Computed values

HSE06 predicts that the (10-10) surface of Cd6S2Se3Te in P31m (19.3 Å film) has a computed smallest direct gap of 2.050 eV.
r²SCAN gives the (110) surface of Pb4SnSSe4 in C2/m (8.1 Å film) a computed smallest direct gap of 1.327 eV.
r²SCAN predicts that the (112̄0) trigonal GaBNP surface in #156 (4.8 Å film) has a computed smallest direct gap of 1.710 eV.
evGW0@r2SCAN predicts that the (0 0 1) tetragonal Bi₂MgO₆ surface in #136 (4.9 Å film) has a computed smallest direct gap of 4.224 eV. Experimentally, Bi2MgO6 (P42/mnm) has an optical gap of 1.8 eV (at an unstated temperature, on a degenerate n-type polycrystal).
optB86b-vdW predicts that orthorhombic SnMgO₂ in #40 has a computed smallest direct gap of 2.326 eV.
PBEsol gives trigonal Pb₆STe₅ in #164 a computed smallest direct gap of 0.543 eV.
PBEsol gives the (010) surface of RbSbF3Br in P-1 (20.4 Å film) a computed smallest direct gap of 3.736 eV.
TM gives the (100) surface of CdZn4S5 in Imm2 (7.7 Å film) a computed smallest direct gap of 2.365 eV. In the lab, CdZn4S5 (alloy, F-43m) shows a band gap of 3.25 eV (film, 190 nm, optical absorption).
PBEsol+D3(BJ) predicts that the (1 0 0) tetragonal Al₂GaAsSb₂ surface in #119 (10.6 Å film) has a computed smallest direct gap of 0.721 eV.
HSE06+D3 predicts that a two-dimensional (2D) nanosheet of monoclinic GeAsSe in #12 (3 layers) has a computed smallest direct gap of 1.446 eV.
HSE06 gives the (0 1 0) orthorhombic InTl₄I₅ surface in #71 (10.3 Å film) a computed smallest direct gap of 2.837 eV.
HSE06 gives the (101) surface of Tl2PtCl4Br2 in I4/mmm (11.4 Å film) a computed smallest direct gap of 2.814 eV.
LDA predicts that the (0 1 0) monoclinic BiCaO₃ surface in #14 (12.0 Å film) has a computed smallest direct gap of 2.058 eV.
HSE06 predicts that monoclinic HgCd₄S₄Se in #8 has a computed smallest direct gap of 1.459 eV.
rev-vdW-DF2 gives monoclinic SnZrS₄ in #12 a computed smallest direct gap of 1.194 eV.
HSE06 gives the (112̄0) rhombohedral ZrCaO₃ surface in #161 (5.6 Å film) a computed smallest direct gap of 4.888 eV.
HSE06 predicts that the (0 1 0) monoclinic ZnBeTe₂ surface in #8 (8.2 Å film) has a computed smallest direct gap of 3.136 eV.
r²SCAN predicts that hexagonal Al₂O₃ in #194 has a computed smallest direct gap of 5.235 eV. Experimentally, Al2O3 (α, R-3c) has a band gap of 8.8 eV (300 K).
r2SCAN+D3(BJ)-ATM gives the (010) surface of InGa4NAs4 in Cm (7.8 Å film) a computed smallest direct gap of 1.431 eV.
PBEsol gives the (1 1 0) thortveitite-type Ca₂As₂O₇ surface (11.1 Å film) (remark: doubtful: the cells may differ in a second way, such as a distortion that only some of them made, so their differences needn't come from the stated change) a computed smallest direct gap of 3.722 eV.
HISS gives the (0 1 0) monoclinic Sb₂Se₃ surface in #11 (4.0 Å film) a computed smallest direct gap of 2.743 eV. Experimentally, bulk Sb2Se3 (orthorhombic, Pnma) has a smallest direct gap of 1.17 eV (298 K).
HISS+SOC gives the (0 1 0) orthorhombic CsI₂Br surface in #62 (13.1 Å film) a computed smallest direct gap of 3.110 eV.
SOGGA predicts that the (0 1 0) monoclinic NbAlO₄ surface in #15 (10.1 Å film) has a computed smallest direct gap of 3.046 eV.
HSE06 gives a two-dimensional (2D) nanosheet of monoclinic HPbOI in #12 (3 layers) a computed smallest direct gap of 2.947 eV.
MS-B86bl predicts that the (0 0 1) orthorhombic MgCaGe surface in #62 (16.6 Å film) has a computed smallest direct gap of 0.196 eV.
HSE06 predicts that the (1 0 0) tetragonal AgYSe₂ surface in #113 (13.2 Å film) has a computed smallest direct gap of 2.264 eV.
HISS+SOC predicts that the (0 1 0) monoclinic Bi₂Sr₂O₂Te₃ surface in #12 (4.2 Å film) has a computed smallest direct gap of 2.130 eV.
HSE06 gives Pb5SnS4Se2 in P-3m1 a computed smallest direct gap of 0.637 eV.
HSE06 gives a two-dimensional (2D) nanosheet of monoclinic CdGeBr₄ in #12 (1 layer) a computed smallest direct gap of 3.965 eV.
rSCAN gives tetragonal Al₂BP₂As in #119 a computed smallest direct gap of 1.112 eV.
HSE03 predicts that the (0 1 0) orthorhombic SnAu₂SrS₄ surface in #23 (19.0 Å film) has a computed smallest direct gap of 1.858 eV.
HSE06 gives the (1 1 1) cubic C surface in #227 (10.3 Å film, hydrogen-capped) a computed smallest direct gap of 3.444 eV. When bulk C (diamond, Fd-3m) is measured, the smallest direct gap is 7.35 eV.